Calculated properties

Calculations on a (010)-oriented surface of GaAl2P2As (Imm2, No. 44) (11.7 Å thick film) with PBEsol yield a conduction band minimum below the vacuum level of 4.4 eV.
Calculations on a two-dimensional crystal of WSSe (Cm, No. 8) (2 layers thick) with PBE+D3(BJ) (remark: doubtful) yield an ionization energy of 5.1 eV.
Calculations on a (100)-oriented surface of FeNi3 (I4/mmm, No. 139) (3.5 Å thick film) with EAM (force field) yield a surface formation energy of 1.8 J m⁻².
With PBEsol, we obtain for substitutional Zr on the La site in Zn17La2 (R-3m, No. 166) (1-in-4 replacement) a DOS near E_F (about ±0.4 eV) of 0.251 states/eV per atom.
With r²SCAN, we obtain for substitutional K on the Ba site in cubic BaCl2 (Fm-3m, No. 225) (dopant: K, 25%) a lattice parameter along the a axis of 7.342 angstrom, a ⟨d⟩ from the doped site to its 8 NNs of 3.223 angstrom and a volumetric strain based on volume per atom of 0.327 %.
With PBEsol, we obtain for a (11-20)-oriented surface of NbSiC2 (P6_3mc, No. 186) (4.8 Å thick film) a surface formation energy of 1.8 J m⁻².
With PBEsol, we obtain for SnGeSTe (R3m, No. 160) a calculated bandgap energy of 0.2 eV.
Calculations on Mo2STe3 (P3m1, No. 156) with SCAN yield a calculated largest energy gap near the Fermi level of 0.358 eV and a calculated ε(lowest unoccupied) − ε(highest occupied) of 0.358 eV.
With PBE, we obtain for BaSrScTaO6 (F-43m) an electron effective mass of 0.58 m₀.
With PBEsol, we obtain for the (0001) surface of hcp Zn (P63/mmc) (12.0 Å film) a surface formation energy of 0.5 J m⁻². Measurements on it find a surface energy of 0.575 J/m² (hcp, single crystal, (0001) face, cleavage).
Calculations on substitutional Bi on the Te site (site 2 of 3) in Pt4Te7S (P3, No. 143) (1-in-21 replacement) with r²SCAN yield a DOS near E_F (about ±0.4 eV) of 0.329 states/eV per atom.
With r²SCAN, we obtain for a neutral Rb vacancy defect in Au2RbK (Fm-3m, No. 225) (32-atom host supercell) a mean outward NN displacement Δr around the defect of 0.120 angstrom and a greatest distance moved by any host atom of 0.207 angstrom.
With PBEsol, we obtain for a (10-10)-oriented surface of Al2Zn (P-3m1, No. 164) (7.3 Å thick film) an average nearest-neighbour interatomic distance of 2.659 angstrom, a slab thickness between the outermost nuclei of 6.243 angstrom and a separation of the closest pair of atoms of 2.648 angstrom.
With PET-OMat-S (machine-learned potential), we obtain for 1T-TiSe2 (P-3m1) (remark: doubtful: it includes the strain energy of another functional's geometry) a heat of formation of -1.1 eV per atom.
With r²SCAN, we obtain for In3AlSc6N10 (Amm2, No. 38) a density of 5.595 g/cm3, an average nearest-neighbour interatomic distance of 2.196 angstrom, a lattice parameter along the a axis of 4.523 angstrom, a lattice constant b of 4.524 angstrom, a length of lattice vector c of 22.67 angstrom and a mean interatomic distance between indium and its 6 nearest neighbouring atoms of 2.290 angstrom.
With PBE, we obtain for a (010)-oriented surface of Zn2MgO3 (Imm2, No. 44) (14.7 Å thick film) a surface formation energy of 0.9 J m⁻².
With PET-MAD-S 1.6+D3(BJ) (machine-learned potential), we obtain for substitutional Cl on the Se site in SnHfS3Se (P3m1, No. 156) (1-in-4 replacement) a ΔE_sub of -1.0 eV.
Calculations on Fe2Si (I4/mmm) with r²SCAN yield a magnetization M of 1.1 Bohr magnetons per atom.
With PET-MAD-S 1.6 (machine-learned potential), we obtain for a (110)-oriented surface of Si2CGe (Pmc2_1, No. 26) (9.0 Å thick film) a surface formation energy of 1.0 J m⁻².
Calculations on a (001)-oriented surface of CuAg (P4/nmm, No. 129) (7.2 Å thick film) with LDA (remark: doubtful: it includes the strain energy of another functional's geometry) yield a surface formation energy of 1.3 J m⁻².
Calculations on ScZrBC2 (Cmcm, No. 63) with PET-OMAD-S (machine-learned potential) yield a heat of formation of -0.7 eV per atom.
Calculations on Ta (Im-3m) with r²SCAN yield an average volume per atom of 18 Å^3/atom. When Ta (Im-3m) is measured, the volume is 18.01 Å³/atom (diffraction).
Calculations on a (010)-oriented surface of orthorhombic MgSiN2 (Pna2_1, No. 33) (16.2 Å thick film) with PW91 (remark: doubtful: it includes the strain energy of another functional's geometry) yield a surface formation energy of 1.9 J m⁻².
With PBEsol, we obtain for Sn3ZrHf2N8 (P1, No. 1) a lattice parameter along the a axis of 6.507 angstrom, a lattice constant b of 6.507 angstrom and a length of lattice vector c of 6.507 angstrom.
With r2SCAN+rVV10, we obtain for Nb6AlSn (Pm-3) an average volume per atom of 18 Å^3/atom.
Calculations on La2ScAlO6 (R-3) with PBEsol yield a lattice parameter along the a axis of 5.556 angstrom and a length of lattice vector c of 13.36 angstrom.
With HSE06, we obtain for MnLi4Na2Cl8 (I4/mmm, No. 139) (remark: doubtful: it includes the strain energy of another functional's geometry) a mixing enthalpy with respect to Fm-3m Na6MnCl8 and Fm-3m Li6MnCl8 of 25.23 meV atom⁻¹.
With HSE06, we obtain for CuPt-ordered InGaSb2 (R3m) (remark: doubtful: the result may owe much to the strain of another method's geometry) a calculated bandgap energy of 0.0 eV. When Ga0.5In0.5Sb (alloy, F-43m) is measured, the band gap is 0.43 eV.
Calculations on a (001)-oriented surface of rock-salt YbTe (9.3 Å thick film) with r²SCAN yield a WF of 2.8 eV.
With PBE, we obtain for substitutional Mg on the Sc site (site 3 of 3) in AlSc7N8 (Cmmm, No. 65) (1-in-14 replacement) (remark: doubtful: it includes the strain energy of another functional's geometry) a ΔE_sub of 3.4 eV.
With PBE, we obtain for Al2GaInSe6 (R3, No. 146) (remark: doubtful) a G_Hill of 24.66 GPa, a VRH-averaged elastic modulus E of 65.77 GPa, a Poisson's ratio (Voigt–Reuss–Hill average) of 0.334, an aggregate compressional wave velocity V_P of 4.359 km/s, a transverse sound velocity v_t of the polycrystalline aggregate of 2.178 km/s and a θ_D from the mean sound velocity of 256.7 K.
Calculations on substitutional C on the B site in Rh3ScB (R-3m, No. 166) (1-in-7 replacement) with PBEsol yield a ΔE_sub of 0.9 eV.